Formula	Symmetry	System	Method	Remark	Result	experiment
Pt7Ge	Fm-3m	+2% uniaxial strain along [110]	PET-OMat-S (machine-learned potential)	-	E_strain 1.544 meV atom⁻¹; σ (uniaxial, tension positive) 1.296 GPa	-
monoclinic ZrTeFI	Pm	-	vdW-DF3-opt1	doubtful: it includes the strain energy of another functional's geometry	E_rel (reference: R3m ordering, 40% unlike pairs) 11.86 meV atom⁻¹	-
C6H5BrN2	P-1	at 1 GPa	optPBE-vdW	doubtful	electron effective mass m* 5.55 mₑ	-
trigonal HfS2O6	P-3m1	-	rev-vdW-DF2	doubtful: two programs disagree under rev-vdW-DF2	mean atomic volume 14.7 A^3/atom	-
cubic PuSn3	Pm-3m	-	HISS	not the ground state	calculated bandgap 0.00 eV	-
hexagonal Ba5Ga5Ge	P-6m2	-	DFT (PBEsol)	-	electronic DOS in a window of about ±0.4 eV centered on the Fermi energy 0.462 states/eV per atom	-
orthorhombic BaYAgTe3	Cmcm	-	DFT (r2SCAN)	-	mean atomic volume 32.8 A^3/atom	volume = 31.42 Å³/atom (diffraction)
PdGe	Cmcm	-	vdW-DF3-opt2	-	electronic DOS in a window of about ±0.2 eV centered on the Fermi energy 0.429 states/eV per atom	-